Crystal; Space group; Functional; Result; experimental value
HgZnCl4; I-4; r²SCAN+D4; "density 4.19 g/cm³; energy above competing phases 40 meV/atom"; -
BaTl6 intermetallic; R-3, rhombohedral; DFT-r2SCAN; net moment 0.00 μB/atom; -
BaTe2O6; P312; an independent-particle absorption spectrum (r²SCAN+rVV10, shifted to HSE06's gap); "birefringence at 589 nm 0.150; refractive index at 589 nm 2.13; calculated height of the onset of absorption above the band gap 0.41 eV"; -
RbBiTi2O6; Amm2; DFT (LDA); volume 12.0 Å³/atom; -
lanthanum oxyiodide (LaOI); P4/nmm, tetragonal; DFT-HSE06; calculated band gap 4.56 eV; optical gap 4.82 eV (powder, diffuse reflectance edge)
SrCa3Pd; Pm-3m; DFT-r2SCAN; "density 2.74 g/cm³; cohesive energy 2.74 eV/atom"; -
NH3F8; R3m; the Bethe-Salpeter equation for an X-ray absorption spectrum (on r²SCAN's bands); cross-section at the first peak of the N K edge by the Bethe-Salpeter equation 28.614 Mb; -
potassium aluminum arsenide KAlAs2; Fmmm, orthorhombic; r²SCAN+rVV10; volume 27.1 Å³/atom; -
BaCaPb intermetallic; P4/nmm, tetragonal; HSE06 with spin-orbit coupling; "band gap by HSE06 with spin-orbit coupling 0.25 eV; inversion energy by HSE06 (negative if inverted) 0.27 eV"; -
SiP2S6; R3; DFT-PBE; net moment 0.00 μB/atom; -
HfIrSn4 intermetallic; P4/nbm, tetragonal; DFT-r2SCAN; volume 22.0 Å³/atom; -
LuYCu2Sn2 intermetallic; P3m1, trigonal; DFT-r2SCAN; energy of formation -0.64 eV/atom; -
Mg3In intermetallic; I4/mmm, tetragonal; r²SCAN, for the best-conducting or the mean polarisation; energy of the lowest plasmon for the best-conducting or the mean polarisation 11.53 eV; -
titanium antimonide Ti3Sb; Pm-3n, cubic; PBEsol with the coupling to phonons; Sommerfeld coefficient γ 44.56 mJ/(mol K²); -
Ca5Zn4Ga intermetallic; P4/mmm, tetragonal; DFT-r2SCAN; energy of formation -0.28 eV/atom; -
hafnium arsenide HfAs; P6_3/mmc, hexagonal; DFT-r2SCAN; "phonon-limited resistivity at 300 K along the best direction 20.15 μΩ cm; ratio of the highest to the lowest resistivity by direction 2.18; phonon-limited resistivity at 77 K by Ziman's formula in r2SCAN 5.88 μΩ cm; rise of the phonon-limited resistivity with temperature at 300 K in r2SCAN 0.35 % per K; Drude lifetime of the electrons at 300 K in r2SCAN 9.5 fs; plasma energy in r2SCAN 4.05 eV"; -